Calculated properties

According to GGA-PBEsol, ordered Ga0.125Al0.875 [Cmmm] (-3% uniaxial deformation along [010], cell otherwise fixed) has a density of states within about 0.2 eV of the Fermi level of 0.411 states/eV per atom.
At the GGA-PBE level, ZrHfGeSiS8 [I-4] shows a volume of 19 Å³ per atom.
According to SevenNet-l3i5 (machine-learned potential), NiMn2Fe [P4/mmm] (remark: not the ground state; doubtful: it relaxed to a cell whose proportions differ from the given one's by over 8%) has a lowest optical phonon at the zone centre (negative if imaginary) of -162.8 cm⁻¹.
According to GGA-PBEsol, Fe2MoB4 [Immm] has a longest distance from Mo to its first shell of neighbours of 2.451 Å.
At the r²SCAN level, CSi7 [P-43m] shows a density of states within about 0.2 eV of the Fermi level of 0.035 states/eV per atom, a shear modulus (Hill average) of 82.81 GPa, a Young's modulus (Hill average) of 199.8 GPa, an elastic constant C11 of 198.4 GPa, an elastic constant C12 of 70.95 GPa and an elastic constant C44 of 98.65 GPa.
According to GGA-PBEsol, HfTiNb2Si4 [Pm] has a volume of 15 Å³ per atom.
According to HSE06@PBE, SnGeSi2O8 [Imm2] has a computed smallest direct gap of 4.524 eV.
At the SCAN level, AlFeBi2O6 [C2/m] shows a density of states within about 0.2 eV of the Fermi level of 0.124 states/eV per atom and a spin polarisation near the Fermi level of -47.46 %.
According to r²SCAN, Ge2Sc2S2Te3 [Cm] has a density of 4.775 g/cm³, a mean distance to the nearest neighbour of 2.621 Å, a lattice constant a of 12.80 Å, a lattice constant b of 5.721 Å, a lattice constant c of 9.037 Å and a β of the conventional cell of 134.2 °.
According to r²SCAN, GeTe [P63/mmc] (on the lattice of SnTe) has a mean distance to the nearest neighbour of 3.117 Å and a mean distance from the Ge site to its 5 nearest neighbours of 3.154 Å.
According to r²SCAN, HfPd6Ge3Si3 [P-6m2] has a density of states within about 0.4 eV of the Fermi level of 0.429 states/eV per atom.
At the GGA-PBE level, NbZrHfN3 [P3m1] (ε_biax = +0.5% in the (0001) plane) shows a strain normal to the (0001) plane of -0.456 %.
According to MACE-MPA-0 (machine-learned potential), BaPbNb2O6 [P4mm] has a shear modulus (Hill average) of 57.94 GPa, a Young's modulus (Hill average) of 154.7 GPa, a Poisson's ratio (Hill average) of 0.335, a longitudinal speed of sound in a polycrystal of 5.641 km/s, a transverse speed of sound in a polycrystal of 2.810 km/s and an elastic Debye temperature of 387.9 K.
According to GGA-PBEsol, γ-HMnO2 (at 8 GPa) has a largest spin moment on one atom of 3.364 μB.
According to GGA-PBE, MoWCSi [P3m1] (ε_biax = +2% in the (0001) plane) has a density of states within about 0.2 eV of the Fermi level of 0.348 states/eV per atom, a mean Fermi velocity of 4.194 10⁵ m/s, an energy relative to the unstrained cell of 13.91 meV/atom and a mean in-plane stress, positive in tension of 8.473 GPa.
At the SevenNet-0 (machine-learned potential) level, Ag2KAsO4 [I-42m] (uniaxial [110] strain of -1.5%) shows an energy relative to the unstrained cell of 0.400 meV/atom and a uniaxial stress, positive in tension of -0.528 GPa.
At the BLYP level, W6CoPt [P4/mmm] (remark: doubtful) shows an energy of formation of 0.1 eV per atom.
At the r²SCAN level, Al6PN5 [P31m] shows a computed band gap of 3.9 eV.
In experiments on unstrained TiMgO3 (R-3), the density is 3.91 g/cm³ (298 K). At the r²SCAN level, TiMgO3 [C2/m] (ε_biax = +1% in the (001) plane) shows a lattice constant a of 11.27 Å, a lattice constant b of 2.979 Å, a lattice constant c of 6.518 Å, a density of 3.781 g/cm³, a mean distance to the nearest neighbour of 1.901 Å and a shortest distance from O to its first shell of neighbours of 1.761 Å.
According to GGA-PBE, a 2D sheet of VSeTe (biaxial strain ε∥ = +0.5%) has an ionization potential of 5.3 eV.
In the lab, TiSe2 (1T, normal state (1x1x1), P-3m1) at ambient pressure shows a band gap of 0.08 eV (300 K, ARPES). According to LDA (VWN), 1T-TiSe2 [P-3m1] (at 3 GPa) has a computed band gap of 0.0 eV.
At the r²SCAN level, IrTiSi2 [P21/m] (ε_biax = -1% in the (001) plane) shows a volume of 14 Å³ per atom.
At the optB88-vdW level, Na5In3O4 [I4/mmm] shows a volume of 17 Å³ per atom.
According to GGA-PBEsol, ordered AlP0.5As0.5 [P3m1] (ε_biax = -3% in the (11-20) plane) has a mean electron mass of 0.34 electron masses.
According to GGA-PBEsol, ZnCdSi2O6 [R3] has a mean electron mass of 0.31 electron masses.
At the GGA-PBEsol level, V2Ti3CN4 [R3m] (at 3 GPa) shows a volume of 9 Å³ per atom.
At the MACE-MPA-0 (machine-learned potential) level, PbAuNd [P63mc] shows a bulk modulus of 66 GPa.
According to PET-OMAD-S (machine-learned potential), NiPdGeSi [Pmn21] (ε_biax = +1.5% in the (001) plane) has a volume of 14 Å³ per atom.
At the r²SCAN level, NbGe2Sb [R3m] shows an energy of formation of 0.1 eV per atom.
According to GW (G0W0 from LDA), cubic perovskite MgKF3 has a computed smallest direct gap of 11.99 eV.
At the SCAN level, Cd2Sc2InGaO8 [C2/m] (-3% biaxial strain in the (010) plane, other dimensions held) shows a mean electron mass of 0.29 electron masses.
At the LDA level, CdHgSSe [R3m] (at 2 GPa) shows a computed band gap of 0.0 eV.